| crystal | space group | case | expt. | method | remark | result |
|---|---|---|---|---|---|---|
| HfTiGe<sub>2</sub>O<sub>8</sub> | Cm | Ge<sub>i</sub><sup>0</sup> center, 36-atom supercell | - | hybrid DFT (HSE06) | - | calculated maximum bandgap in the neighbourhood of the Fermi energy 2.234 eV; calculated ε(lowest unoccupied) − ε(highest occupied) 2.234 eV; cell spin magnetic moment 2 μB; highest spin magnetic moment among all atomic sites 0.727 μB |
| Mg<sub>2</sub>Si<sub>2</sub>P<sub>3</sub>As | C2 | S<sub>P</sub> center (site 1 of 2), doped with 16.7% sulfur | - | PBEsol+D3 | - | calculated maximum bandgap in the neighbourhood of the Fermi energy 0.998 eV; calculated ε(lowest unoccupied) − ε(highest occupied) 0.000 eV |
| RuAl2 | Fddd | Os substituting for Ru, 1 in 8 | undoped RuAl2 (Fddd): band gap 0.3 eV (polycrystal, 95% dense, Arrhenius fit of resistivity above 500 K) | HISS | doubtful: the step to a band edge, which was taken from another method's bands, may not hold here | calculated maximum bandgap in the neighbourhood of the Fermi energy 0.824 eV; calculated ε(lowest unoccupied) − ε(highest occupied) 0.824 eV |
| Ba<sub>3</sub>HfSn<sub>2</sub>O<sub>9</sub> | P-3m1 | - | - | GW (G0W0 from PBE) | - | calculated maximum bandgap in the neighbourhood of the Fermi energy 4.131 eV; calculated ε(lowest unoccupied) − ε(highest occupied) 4.131 eV |
| Sc<sub>4</sub>C<sub>3</sub> | I-43d | Ge<sub>C</sub> center, on 1 of 12 sublattice sites | - | MN12-SX | - | calculated maximum bandgap in the neighbourhood of the Fermi energy 0.966 eV; calculated ε(lowest unoccupied) − ε(highest occupied) 0.966 eV |
| Sc<sub>2</sub>MnTeO<sub>8</sub> | Cmmm | Se<sub>Te</sub> center, on 1 of 4 sublattice sites | - | PBEsol0 | - | calculated maximum bandgap in the neighbourhood of the Fermi energy 3.025 eV; calculated ε(lowest unoccupied) − ε(highest occupied) 3.025 eV; cell spin magnetic moment 12 μB; highest spin magnetic moment among all atomic sites 2.739 μB |
| orthorhombic perovskite BaTiO<sub>3</sub> | - | Y<sub>Ba</sub> center, on 1 of 8 sublattice sites | BaTiO3 (perovskite): band gap 3.2 eV (approximate, undoped) | DFT (r2SCAN) | - | calculated maximum bandgap in the neighbourhood of the Fermi energy 2.531 eV; calculated ε(lowest unoccupied) − ε(highest occupied) 0.000 eV |
| Sr<sub>3</sub>Sc<sub>4</sub>O<sub>9</sub> | R3 | La<sub>Sc</sub> center (site 2 of 4), on 1 of 8 sublattice sites | - | RS-DDH | - | calculated maximum bandgap in the neighbourhood of the Fermi energy 5.719 eV; calculated ε(lowest unoccupied) − ε(highest occupied) 5.719 eV |
| Zr3SnO8 | P-43m | Hf substituting for Zr, 1 in 12 | - | DFT (r2SCAN) | - | calculated maximum bandgap in the neighbourhood of the Fermi energy 4.580 eV; calculated ε(lowest unoccupied) − ε(highest occupied) 4.580 eV |
| Ta<sub>3</sub>TeI<sub>7</sub> | P6<sub>3</sub>mc | Br<sub>I</sub> center (site 2 of 3), on 1 of 28 sublattice sites | - | PBE0 | - | calculated maximum bandgap in the neighbourhood of the Fermi energy 1.927 eV; calculated ε(lowest unoccupied) − ε(highest occupied) 1.927 eV |
| Ti<sub>2</sub>Si<sub>3</sub>C<sub>5</sub> | I-4m2 | - | - | SCAN0 | - | calculated maximum bandgap in the neighbourhood of the Fermi energy 1.974 eV; calculated ε(lowest unoccupied) − ε(highest occupied) 1.974 eV |
| RbKCd<sub>2</sub>As<sub>2</sub> | P4mm | Sr<sub>Rb</sub> center, on 1 of 4 sublattice sites | - | TM | - | calculated maximum bandgap in the neighbourhood of the Fermi energy 0.205 eV; calculated ε(lowest unoccupied) − ε(highest occupied) 0.000 eV |
| Mg<sub>4</sub>SnSiO<sub>8</sub> | C2/m | V<sub>O</sub><sup>0</sup> center (next to 3 Mg and 1 Sn), 28-atom supercell | - | SCAN+rVV10 | - | calculated maximum bandgap in the neighbourhood of the Fermi energy 3.092 eV; calculated ε(lowest unoccupied) − ε(highest occupied) 3.092 eV |
| CsCd<sub>4</sub>P<sub>3</sub> | P4/mmm | Ge<sub>P</sub> center (4-fold site), on 1 of 12 sublattice sites | - | HSE12s | doubtful: the cells may be in different spin or electronic states, so their differences needn't come from the stated change | calculated maximum bandgap in the neighbourhood of the Fermi energy 0.845 eV |
| AuAgC4N4 | P2/c | Hg substituting for Ag, 1 in 4 | - | PBEsol+D3 | - | calculated maximum bandgap in the neighbourhood of the Fermi energy 1.467 eV; calculated ε(lowest unoccupied) − ε(highest occupied) 0.418 eV |
| LaMnF<sub>5</sub> | C2/c | Sc<sub>La</sub> center, on 1 of 4 sublattice sites | - | DD-PBE0 | not the ground state | calculated maximum bandgap in the neighbourhood of the Fermi energy 7.797 eV; calculated ε(lowest unoccupied) − ε(highest occupied) 7.797 eV; cell spin magnetic moment 20 μB; highest spin magnetic moment among all atomic sites 4.478 μB |
| Sc<sub>3</sub>InAl<sub>2</sub>N<sub>6</sub> | Pmmm | N<sub>i</sub><sup>0</sup> center, 48-atom supercell | - | DFT (r2SCAN) | - | calculated maximum bandgap in the neighbourhood of the Fermi energy 0.719 eV; calculated ε(lowest unoccupied) − ε(highest occupied) 0.719 eV |
| Sr<sub>5</sub>Cu<sub>2</sub>O<sub>8</sub> | I4/mmm | Cu<sub>i</sub><sup>0</sup> center, 45-atom supercell | - | PBE0 | - | calculated maximum bandgap in the neighbourhood of the Fermi energy 2.099 eV; calculated ε(lowest unoccupied) − ε(highest occupied) 2.099 eV; cell spin magnetic moment 1 μB; highest spin magnetic moment among all atomic sites 0.653 μB |
| Zn<sub>5</sub>S<sub>2</sub>Se<sub>3</sub> | Cm | - | ZnS0.4Se0.6 (alloy, F-43m): band gap 2.83 eV (film, optical transmittance) | DFT (LDA) | - | calculated maximum bandgap in the neighbourhood of the Fermi energy 1.270 eV; calculated ε(lowest unoccupied) − ε(highest occupied) 1.270 eV |
| In<sub>3</sub>P<sub>2</sub>As | Pm | Sb<sub>P</sub> center (site 3 of 4), doped with 12.5% antimony | - | DFT (r2SCAN) | - | calculated maximum bandgap in the neighbourhood of the Fermi energy 0.340 eV; calculated ε(lowest unoccupied) − ε(highest occupied) 0.340 eV |
| RbFeSe2 | C2/c | Cl substituting for Se, 1 in 16 | - | r2SCAN+rVV10 | doubtful | calculated maximum bandgap in the neighbourhood of the Fermi energy 0.637 eV |
| Cs<sub>2</sub>Pt<sub>3</sub>S<sub>4</sub> | Fmmm | Te<sub>S</sub> center, on 1 of 16 sublattice sites | - | DFT (r2SCAN) | - | calculated maximum bandgap in the neighbourhood of the Fermi energy 1.773 eV; calculated ε(lowest unoccupied) − ε(highest occupied) 1.773 eV |
| SnZrBr<sub>6</sub> | C2/m | - | - | DFT (LDA) | - | calculated maximum bandgap in the neighbourhood of the Fermi energy 1.720 eV; calculated ε(lowest unoccupied) − ε(highest occupied) 1.720 eV |
| Cu<sub>2</sub>ZnSiSe<sub>3</sub>Te | Cm | - | - | hybrid DFT (HSE06) | - | calculated maximum bandgap in the neighbourhood of the Fermi energy 1.346 eV; calculated ε(lowest unoccupied) − ε(highest occupied) 1.346 eV |
| K<sub>2</sub>B<sub>2</sub>ZrO<sub>6</sub> | R-3m | Cs<sub>K</sub> center, on 1 of 8 sublattice sites | - | hybrid DFT (HSE06) | - | calculated maximum bandgap in the neighbourhood of the Fermi energy 5.322 eV; calculated ε(lowest unoccupied) − ε(highest occupied) 5.322 eV |
| pyrite-type GeN<sub>2</sub> | - | - | - | r2SCANh | - | calculated maximum bandgap in the neighbourhood of the Fermi energy 3.712 eV; calculated ε(lowest unoccupied) − ε(highest occupied) 3.712 eV |
| 2H-MoTe<sub>2</sub> | - | - | band gap 1.0 eV (indirect, bulk) | hybrid DFT (HSE06) | - | calculated maximum bandgap in the neighbourhood of the Fermi energy 1.187 eV; calculated ε(lowest unoccupied) − ε(highest occupied) 1.187 eV |
| CoAl<sub>2</sub>S<sub>4</sub> | I4<sub>1</sub>/amd | - | - | hybrid DFT (HSE06) | not the ground state | calculated maximum bandgap in the neighbourhood of the Fermi energy 2.232 eV; calculated ε(lowest unoccupied) − ε(highest occupied) 2.232 eV; highest spin magnetic moment among all atomic sites 2.566 μB |
| Te | P3<sub>1</sub>21 | Be<sub>Te</sub> center, doped with 11.1% beryllium | undoped Te (P3121): band gap 0.34 eV (direct) | hybrid DFT (HSE06) | - | calculated maximum bandgap in the neighbourhood of the Fermi energy 0.560 eV; calculated ε(lowest unoccupied) − ε(highest occupied) 0.560 eV |
| CdGa<sub>2</sub>O<sub>4</sub> | P-42m | Zn<sub>Ga</sub> center, on 1 of 8 sublattice sites | undoped CdGa2O4 (Fd-3m): band gap 3.5 eV (powder, diffuse reflectance) | DFT (r2SCAN) | - | calculated maximum bandgap in the neighbourhood of the Fermi energy 1.777 eV; calculated ε(lowest unoccupied) − ε(highest occupied) 0.000 eV |
| CaCoS<sub>2</sub>O<sub>8</sub> | C2/m | - | - | hybrid DFT (HSE06) | - | calculated maximum bandgap in the neighbourhood of the Fermi energy 4.943 eV; calculated ε(lowest unoccupied) − ε(highest occupied) 4.943 eV; highest spin magnetic moment among all atomic sites 2.705 μB |
| Cd5ZnS5Te | P3m1 | neutral Cd vacancy (site 5 of 5), 36-atom cell | - | mBEEF | doubtful | calculated maximum bandgap in the neighbourhood of the Fermi energy 0.767 eV |